First-principles data

Crystal	Symmetry	System	Theory	Remark	Result	expt.
Lu2Au2SnGe	P3m1	1 + 1 superlattice	PET-OMAD-S (machine-learned potential)	-	volume 21 Å³ per atom	-
YScO3	P63/mmc	-	MACE-MPA-0 (machine-learned potential)	-	formation energy -3.7 eV per atom	-
VGeSe4	P-3m1	1 + 1 superlattice	optB86b-vdW	doubtful: the average over energy may be far from the value at the Fermi level itself, and can even change the other way	density of states within about 0.4 eV of the Fermi level 0.529 states/eV per atom	-
Ba3SrBiSb	Pmmm	2 + 2 superlattice	optB88-vdW	-	formation energy -0.9 eV per atom	-
InAlP2	P-4m2	-	HSE06@PBE	-	computed band gap 2.3 eV	Al0.5In0.5P (alloy, F-43m): smallest direct gap 2.61 eV (film, 6e+17 carriers per cm³, p-type cladding layer in laser structure, photoreflectance)
CsCdBr3	P63/mmc	-	HSE06@PBE	-	computed band gap 4.1 eV	optical gap 4.1 eV (experimental value quoted from earlier work)
MoSeTe	-	atomically thin sheet, two layers, turned 180°, Te over Se	r2SCAN meta-GGA	-	computed band gap 0.7 eV	-
HfSSe	-	atomically thin sheet, two layers, turned 180°, S over S	PBE0@PBE	-	ionization energy 6.5 eV	-